First-principles data

Compound & Symmetry & Case & measured & Functional & Remark & Result \\
\hline
orthorhombic calcium chloride & #58 & - & formation enthalpy -795.1 kJ/mol (298 K, Kubaschewski thermochemical tables) & r2SCAN-L & - & formation energy -2.65 eV atom⁻¹ \\
monoclinic Re$_{4}$Si$_{7}$ & #8 & - & ReSi1.75 (alloy): band gap 0.16 eV (single crystal, thermal gap from resistivity slope above 300 K, current along a, intrinsic resistivity) & HSEsol & - & theoretical bandgap 0.35 eV \\
magnesium oxide & - & - & bulk modulus 163.1 GPa (experimental value quoted from Sinogeikin and Bass) & rVV10 & - & bulk modulus B 153 GPa \\
rock-salt barium oxide & - & - & refractive index 1.98 (at 589 nm, made by fusion) & RPBE & of the electrons alone, at long wavelengths & index of refraction 2.03; optical anisotropy Δn 0.000 \\
rhombohedral perovskite cesium germanium triiodide & - & - & - & r2SCAN+D3 & - & formation energy -0.93 eV atom⁻¹ \\
szomolnokite (FeSO$_{4}$·H$_{2}$O) & #15 & - & a = 7.086, b = 7.554, c = 7.78 Å (monoclinic kieserite type (alpha), single crystal, 293 K, C2/c setting, single-crystal XRD, on the paper's own axes) & HSE06 & - & unit cell dimension a 6.928 angstrom; length of lattice vector b 7.790 angstrom; lattice constant c 7.705 angstrom; β 115.36 degrees \\
pyrite-type osmium diselenide & - & - & a = 5.945 Å (pyrite type) & OFR2 & - & unit cell dimension a 5.952 angstrom \\
tetragonal Cs$_{2}$PdSe$_{8}$ & #142 & - & - & rev-vdW-DF2 & - & atomic volume 32.9 Å^3/atom \\
NiTa2O6 & P42/mnm & on the r2SCAN+U structure & - & G0W0 from HSE06 with spin-orbit coupling & - & theoretical bandgap 4.81 eV \\
BeAl2O4 & Pnma & - & formation enthalpy -2300.8 kJ/mol (chrysoberyl, 298.15 K) & revPBE+D3 & - & formation energy -2.90 eV atom⁻¹ \\
KBaB5O9 & P21/c & - & volume 12.29 Å³/atom (296 K, diffraction) & PBEsol & - & atomic volume 12.4 Å^3/atom \\
TiAl3-type TaPd$_{3}$ & - & - & - & optB86b-vdW & - & net spin moment 0.00 μB per atom \\
La5Si3 & I4/mcm & - & - & PBE+D3 & - & formation energy -0.64 eV atom⁻¹ \\
monoclinic potassium trimolybdate & #15 & - & volume 16.02 Å³/atom (diffraction) & r2SCAN0 & - & atomic volume 16.1 Å^3/atom \\
C15 TaCo2 & Fd-3m & - & - & BLYP & - & formation energy -0.19 eV atom⁻¹ \\
α-V2O5 & Pmmn & - & smallest direct gap 2.3 eV (powder, diffuse reflectance) & r2SCANh & - & theoretical E$_{g}$^dir 3.45 eV \\
alpha-dibismuth trimolybdenum dodecaoxide & - & - & - & LDA & - & formation energy -2.06 eV atom⁻¹ \\
rhombohedral thallium bismuth telluride & #166 & - & a = 4.526, c = 23.116 Å (CsCl2I type) & revPBE & - & unit cell dimension a 4.626 angstrom; lattice constant c 24.450 angstrom \\
1T-CrTe2 & P-3m1 & - & - & revPBE+D3 & D3 may have made this false & Cr spin moment 2.57 Bohr magnetons \\
double perovskite Ca$_{2}$AlTaO$_{6}$ & - & - & - & r2SCAN0 & - & high-frequency dielectric constant 3.65 \\
monoclinic neodymium phosphate & - & - & formation enthalpy -1965 kJ/mol (monazite, powder, 298.15 K, high temperature drop solution calorimetry) & rVV10 & - & formation energy -3.12 eV atom⁻¹ \\
lacunar spinel GaMo$_{4}$S$_{8}$ & #216 & - & - & OFR2 & - & formation energy -0.88 eV atom⁻¹ \\
orthorhombic palladium diselenide & - & - & - & PBE0 & the highest polar mode's & zone-centre transverse optical phonon frequency 267 1/cm \\
AlB2-type chromium diboride & - & - & shear modulus 175 GPa (single crystal, 300 K, rectangular parallelepiped resonance), Young's modulus 540 GPa, Poisson's ratio 0.207 (300 K, Hill average of measured elastic constants), C11 583.7 GPa (single crystal, 300 K, rectangular parallelepiped resonance), C12 117.3 GPa (single crystal, 300 K, rectangular parallelepiped resonance), C13 119.7 GPa (single crystal, 300 K, rectangular parallelepiped resonance) & optB88-vdW & - & shear modulus of a randomly oriented polycrystal 182 GPa; orientation-averaged Young's modulus 440 GPa; isotropic transverse contraction ratio 0.206; elastic stiffness coefficient c$_{11}$ 598 GPa; elastic stiffness coefficient c$_{12}$ 132 GPa; elastic stiffness coefficient c$_{13}$ 97.8 GPa \\
rock-salt strontium oxide & #225 & single point on the r2SCAN geometry & band gap 6.0 eV (NaCl type, approximate) & PBE0 & - & theoretical bandgap 5.53 eV \\
Er-211 (Er211) & - & - & a = 12.142, b = 5.646, c = 7.107 Å (diffraction, on the paper's own axes) & PBE0 & - & unit cell dimension a 12.051 angstrom; length of lattice vector b 5.610 angstrom; lattice constant c 7.091 angstrom \\
cubic ErPdSb & #216 & - & Young's modulus 123 GPa (half-Heusler, polycrystal, spark plasma sintered, PEM) & rVV10 & - & shear modulus of a randomly oriented polycrystal 40.7 GPa; orientation-averaged Young's modulus 106 GPa; isotropic transverse contraction ratio 0.301; elastic stiffness coefficient c$_{11}$ 135 GPa; elastic stiffness coefficient c$_{12}$ 65.4 GPa; elastic stiffness coefficient c$_{13}$ 65.4 GPa \\
hexagonal InGaO$_{3}$ & - & - & InGaO3 (β-Ga2O3 type, C2/m): band gap 3.3 eV (approximate) & r2SCANh & - & theoretical bandgap 3.16 eV \\
zinc-blende beryllium sulfide & - & - & band gap 5.5 eV & HSE06 & - & theoretical bandgap 4.08 eV \\
iron pyrite (FeS$_{2}$) & - & - & a = 5.42 Å (C2 (pyrite type), diffraction) & PBEsol & - & unit cell dimension a 5.323 angstrom \\
rutile titanium dioxide & #136 & - & volume 10.39 Å³/atom (diffraction) & r2SCAN & - & atomic volume 10.4 Å^3/atom \\
orthorhombic silver iodate & #29 & - & formation enthalpy -171.1 kJ/mol (298 K) & r2SCAN, corrected for spin-orbit coupling & - & formation energy -0.31 eV atom⁻¹ \\